Computed values

Q: What does DFT (r2SCAN) give for VHfCa2N4 in #10 (remark: doubtful: a missing or small moment may come from starting with too little spin, or none)?
A: The calculated band gap is 0.00 eV.

Q: What does MGGAC give for TiMgN2 in #166 (+3% isotropic strain within the (0001) plane)?
A: The calculated band gap is 1.06 eV.

Task: estimate the HSEsol result for AuRb2Br in #225 (in the unit cell of Cs2AuBr).
Answer: calculated band gap 3.57 eV

Task: estimate the rVV10 result for V8SeS3 in #107.
Answer: calculated band gap 0.00 eV

Task: estimate the DFT-PBEsol result for Be3HgS3Se in #160.
Answer: calculated band gap 1.29 eV

Task: estimate the DFT (r2SCAN) result for anti-ReO3-type Na3N.
Answer: calculated band gap 0.00 eV

Q: What does optB86b-vdW give for NO2 in #2 (2 GPa)?
A: The calculated band gap is 2.16 eV.

Task: estimate the DFT (LDA) result for Mg2SSe in #166.
Answer: calculated band gap 1.85 eV

Q: What does hybrid DFT (HSE06) give for V2ZrN3 in #129 (in the unit cell of ZrTi2N3)?
A: The calculated band gap is 0.00 eV.

Task: estimate the DFT (r2SCAN) result for Sr2Ca4TeS5 in C2.
Answer: calculated band gap 2.48 eV

Q: What does HISS give for PtNiGe2Si2 in R-3m?
A: The calculated band gap is 0.00 eV.

Q: What does HISS give for Ga2Rh2Y in #69?
A: The calculated band gap is 0.00 eV.

Q: What does HSEsol give for TaNbMo in Imma?
A: The calculated band gap is 0.00 eV.

Q: What does DFT-PBEsol give for SnGe5 in #44?
A: The calculated band gap is 0.00 eV.

In the lab, TiBaO3 (Pm-3m) shows a band gap of 3.41 eV (thermal gap from high-temperature equilibrium conductivity (above 600 C), conductivity minimum vs PO2).
Task: estimate the AM05 result for cubic perovskite TiBaO3.
Answer: calculated band gap 1.73 eV

In the lab, unstrained GaAs (phase not stated) shows a band gap of 1.4 eV (n+ layer, rounded value).
Task: estimate the WC result for wurtzite GaAs in #186 (+1.5% isotropic strain within the (11-20) plane) (remark: doubtful: the gap is so narrow that the bands may be crossed or inverted).
Answer: calculated band gap 0.02 eV

Q: What does hybrid DFT (HSE06) give for In4CaSrO8 in #216?
A: The calculated band gap is 3.43 eV.

Task: estimate the HSE06+D3(BJ) result for MoTaS2Se2 in P-6m2.
Answer: calculated band gap 0.00 eV

Q: What does DFT (r2SCAN) give for Ta2AuAl in Cmm2?
A: The calculated band gap is 0.00 eV.

Q: What does rVV10 give for Sn4Te5S in #12?
A: The calculated band gap is 0.00 eV.

When MgSe (F-43m) is measured, the band gap is 4.0 eV (zincblende).
Task: estimate the hybrid DFT (HSE06) result for zinc-blende MgSe.
Answer: calculated band gap 3.65 eV

Q: What does r²SCAN+D3(BJ) give for Sc2InAl2N5 in R3m?
A: The calculated band gap is 1.25 eV.

Experiment gives NbNO (P21/c) an optical gap of 2.1 eV (at an unstated temperature, on a film).
Q: What does DFT (r2SCAN) give for baddeleyite-type NbNO?
A: The calculated band gap is 1.99 eV.

Q: What does hybrid DFT (HSE06) give for VH4O2Cl2 in C2/m (remark: not the ground state)?
A: The calculated band gap is 3.79 eV.

Q: What does DFT (r2SCAN) give for AlCa3 in #123 (in the unit cell of Ca3Mg)?
A: The calculated band gap is 0.00 eV.

Task: estimate the SCAN result for SrCaPBr in R3m.
Answer: calculated band gap 1.90 eV

Task: estimate the HISS result for Mo2Ti3 in #166 (+2% isotropic strain within the (0001) plane).
Answer: calculated band gap 0.00 eV

Task: estimate the hybrid DFT (HSE06) result for Al2Ga2PbBaSe8 in #89.
Answer: calculated band gap 2.76 eV

Task: estimate the WC result for BaPtSn3 in I4mm.
Answer: calculated band gap 0.00 eV

Q: What does PBE0 give for RbCsI2S6 in Pm?
A: The calculated band gap is 2.76 eV.

Q: What does DFT (LDA) give for ScBiO3 in Cc (+1.5% biaxial strain in the (001) plane)?
A: The calculated band gap is 2.49 eV.

Q: What does DFT (r2SCAN) give for AlNi4Co2Ge5 in #139?
A: The calculated band gap is 0.00 eV.